Compound & Symmetry & Case & experiment & Method & Remark & Result \\
\hline
CaThB$_{4}$C$_{4}$ (001) & P4/mnc & - & - & r2SCAN & on (001), next to Ca and Th & r2SCAN dissociative adsorption energy of CH$_{4}$ (adjacent fragments) -2.07 eV \\
Nb$_{12}$BeAl$_{4}$BC$_{6}$ & P-6 & - & - & r2SCAN & - & volume per atom 14.0 Å³/atom \\
Be(BH$_{4}$)F & Cmc2$_{1}$ & - & - & r2SCAN+rVV10 & - & ΔE$_{f}$ -0.82 eV/atom \\
HfNiCu$_{2}$ (001) & Pmmn & no spin & - & r2SCAN & - & work function 4.51 eV \\
Hf2TiTa2OsAu2 & Pmma & - & - & PBEsol & - & calculated density 16.17 g/cm³; energy relative to the most stable decomposition products 123 meV per atom; electronic density of states at the Fermi level N(E$_{F}$) 0.82 per eV per atom \\
TaFeAl & Imma & - & - & r2SCAN & - & magnetization M 0.00 μB/atom \\
Ba2In2O5 & Ima2 & - & - & r2SCAN (on a learned potential's structures, which DFT didn't relax again where its forces were small, with any size correction from that potential's own relaxations) & here with no correction for the supercell's size & migration barrier E$_{m}$ for 3D O diffusion by the vacancy mechanism 0.97 eV \\
BaLa$_{2}$ZnO$_{5}$ & I4/mcm & neutral Zn vacancy (V$_\text{Zn}$), Zn-rich & - & r2SCAN & - & E$_{form}$ 5.64 eV \\
K$_{4}$IrGaSn$_{9}$ & I4mm & - & - & r2SCAN+rVV10 & - & magnetization M 0.00 μB/atom \\
alpha-lanthanum dicarbide & - & - & band gap = 0 eV (a metal, no gap) & r2SCAN+rVV10 & - & calculated bandgap energy 0.00 eV \\
Ba$_{5}$Nb$_{16}$O$_{25}$ & I4/mmm & - & - & r2SCAN & - & volume per atom 13.6 Å³/atom \\
Zr$_{3}$C$_{2}$As$_{2}$ & P-3m1 & - & - & r2SCAN & - & volume per atom 16.3 Å³/atom \\
Ce$_{4}$Tc$_{7}$Ge$_{6}$ & Im-3m & - & - & PBEsol & - & ΔE$_{f}$ -0.46 eV/atom \\
ZrTe & R-3m & - & ZrTe (P-6m2): volume = 23.68 Å³/atom (diffraction) & r2SCAN & - & volume per atom 24.8 Å³/atom \\
BaIn2SiSe2S4 & Fdd2 & (110) surface & - & band alignment (HSE06, as a correction to r2SCAN+rVV10) & a learned potential puts a cut that couldn't be used 0.06 J/m² lower & HER driving force of conduction-band electrons at pH 7 from HSE06 0.63 eV; HSE06 driving force for water oxidation at pH 7 1.62 eV; limiting overpotential available for splitting neutral water on the most stable crystal face at the HSE06 level 0.63 eV \\
Na$_{2}$PdSnSe$_{4}$ & I4/mcm & - & - & r2SCAN & - & magnetization M 0.00 μB/atom \\
CsNaSiAs$_{2}$ (103) & Fddd & - & - & r2SCAN & - & surface energy per unit area 0.27 J/m² \\
La4MgNi & F-43m & - & - & PBEsol & - & calculated density 6.16 g/cm³; electronic density of states at the Fermi level N(E$_{F}$) 1.03 per eV per atom \\
AgCuBeSiTe$_{4}$ & I-4 & - & - & HSE06 & - & calculated bandgap energy 1.84 eV \\
NaSrCaSiO$_{4}$F (100) & P2$_{1}$/c & - & - & r2SCAN & - & surface energy per unit area 0.76 J/m² \\
Sc3WRe5 & R-3m & - & - & PBEsol & - & volume per atom 17.1 Å³/atom \\
LaPaO4 & Fd-3m & - & - & r2SCAN & - & calculated bandgap energy 3.34 eV \\
Ni$_{5}$O$_{2}$(OH)$_{4}$F$_{2}$ & P2/m & - & - & r2SCAN+U & - & volume per atom 8.6 Å³/atom \\
CaV$_{4}$O$_{8}$ & Cm & - & - & r2SCAN+U & - & O vacancy formation energy E$_{vac}$ at the surface 3.80 eV \\
Ba$_{2}$B$_{4}$Se$_{13}$ & P2$_{1}$/c & - & - & HSE06 & - & calculated minimum vertical gap between the valence and conduction bands 2.31 eV; calculated energy gap including spin-orbit interaction 2.31 eV; calculated density 4.56 g/cm³; energy relative to the most stable decomposition products -10 meV per atom \\
Hf4AgHg & P4/mmm & neutral Hg vacancy, Hg-rich & - & r2SCAN+rVV10 & - & E$_{form}$ 1.60 eV \\
SrHg$_{3}$Ru$_{4}$O$_{12}$ & C2/m & - & - & r2SCAN & - & calculated density 7.38 g/cm³; energy relative to the most stable decomposition products 62 meV per atom; energy of cohesion 4.25 eV/atom; electronic density of states at the Fermi level N(E$_{F}$) 0.26 per eV per atom \\
Li$_{31}$MnO$_{8}$SCl$_{15}$ & P4mm & - & - & r2SCAN & - & volume per atom 13.3 Å³/atom \\
Zr$_{2}$Ag$_{2}$Al (101) & P4/mbm & - & - & r2SCAN & - & surface energy per unit area 1.48 J/m² \\
SrGd$_{2}$HfO$_{6}$ (110) & Cmc2$_{1}$ & - & - & r2SCAN & - & valence band maximum below the vacuum level 5.39 eV \\
K$_{2}$Ge$_{2}$O$_{3}$ & I2$_{1}$3 & - & - & r2SCAN & - & ΔE$_{f}$ -1.60 eV/atom \\
Ca$_{3}$WO$_{6}$ (tricalcium tungstate) & P2$_{1}$/c & - & - & HSE06 & - & magnetization M 0.00 μB/atom \\